Computed values

LDA predicts that antifluorite Mg<sub>2</sub>Pb has a bulk modulus B of 42 GPa. As measured, Mg2Pb (Fm-3m) has a bulk modulus of 38.6 GPa. SevenNet-l3i5 (machine-learned potential) gives Ir<sub>4</sub>ScSr (F-43m) a bulk modulus B of 189 GPa. PET-OMat-S (machine-learned potential) gives La<sub>2</sub>N<sub>4</sub>NbTa (P-6m2) a bulk modulus B of 205 GPa. PBE predicts that AlGa<sub>3</sub>N<sub>4</sub> (Pm-3m) has a bulk modulus B of 220 GPa. r2SCAN predicts that NbRh (P4/mmm) has a bulk modulus B of 239 GPa. LDA gives Mn (Fm-3m) a bulk modulus B of 332 GPa. Experiment gives Mn (cubic, I-43m) a bulk modulus of 125 GPa (293 K, adiabatic). PET-MAD-S 1.6 (machine-learned potential) gives LiBiCl6 (R-3) a bulk modulus B of 15 GPa. MACE-MPA-0 (machine-learned potential) predicts that Ca2TiSnO6 (P4/mmm) has a bulk modulus B of 169 GPa. PBEsol gives MgO<sub>2</sub>Zn (Pmn2<sub>1</sub>) a bulk modulus B of 120 GPa. PET-OMat-S (machine-learned potential) gives cubic double perovskite GaO<sub>6</sub>SbSr<sub>2</sub> a bulk modulus B of 146 GPa. PBEsol gives Li3CrS4 (P-43m) a bulk modulus B of 12 GPa. MACE-MPA-0 (machine-learned potential) gives CdO<sub>4</sub>Zn<sub>3</sub> (P-4m2) a bulk modulus B of 115 GPa. r2SCAN predicts that Pt<sub>2</sub>Th (Fd-3m) has a bulk modulus B of 185 GPa. SevenNet-l3i5 (machine-learned potential) predicts that Bi3Sb5 (R3m) has a bulk modulus B of 39 GPa. PBEsol gives HgCdS2 (P3m1) a bulk modulus B of 61 GPa. LAK gives face-centered cubic Ag a bulk modulus B of 78 GPa. Experimentally, it has a bulk modulus of 100.7 GPa (fcc). MACE-MPA-0 (machine-learned potential) predicts that HfNb3O8 (Cmmm) has a bulk modulus B of 225 GPa. PBEsol predicts that Mo (Im-3m) has a bulk modulus B of 281 GPa. In the lab, Mo (Im-3m) shows a bulk modulus of 261 GPa (293 K). r2SCAN predicts that rock-salt NV has a bulk modulus B of 334 GPa. In the lab, NV (Fm-3m) shows a bulk modulus of 268 GPa (single crystal, film, Voigt-Reuss-Hill average of measured single-crystal elastic constants). PBE gives HfMg<sub>4</sub>N<sub>4</sub> (P-43m) a bulk modulus B of 131 GPa. SevenNet-l3i5 (machine-learned potential) predicts that HfMo<sub>2</sub>Si<sub>8</sub>Ti (Pm) has a bulk modulus B of 181 GPa. rVV10 predicts that Ge<sub>7</sub>Se<sub>8</sub>Sn (Cm) has a bulk modulus B of 29 GPa. SevenNet-l3i5 (machine-learned potential) gives Li<sub>2</sub>NbO<sub>6</sub>Sb (P4/m) a bulk modulus B of 139 GPa. EAM (force field) gives CoCuTa (Cmcm) a bulk modulus B of 174 GPa. PET-MAD-S 1.6 (machine-learned potential) predicts that AlIn<sub>2</sub>P<sub>3</sub> (I-4m2) has a bulk modulus B of 69 GPa. PBEsol predicts that BBaF<sub>2</sub>InO<sub>3</sub> (P-62c) has a bulk modulus B of 68 GPa. PET-OMat-S (machine-learned potential) predicts that Ge<sub>3</sub>Si<sub>2</sub>Sn<sub>3</sub> (P3m1) has a bulk modulus B of 49 GPa. SevenNet-0 (machine-learned potential) gives MoSi<sub>8</sub>Ti<sub>2</sub>Zr (C222) a bulk modulus B of 148 GPa. PBEsol predicts that Zr3GeO8 (I-42m) has a bulk modulus B of 215 GPa. PBE predicts that InGa3N4 (Pm-3m) has a bulk modulus B of 186 GPa. EAM (force field) gives Ti4CoAl7 (Imm2) a bulk modulus B of 72 GPa. PET-OMAD-S (machine-learned potential) predicts that C<sub>8</sub>Si<sub>7</sub>Sn (Pm) has a bulk modulus B of 201 GPa.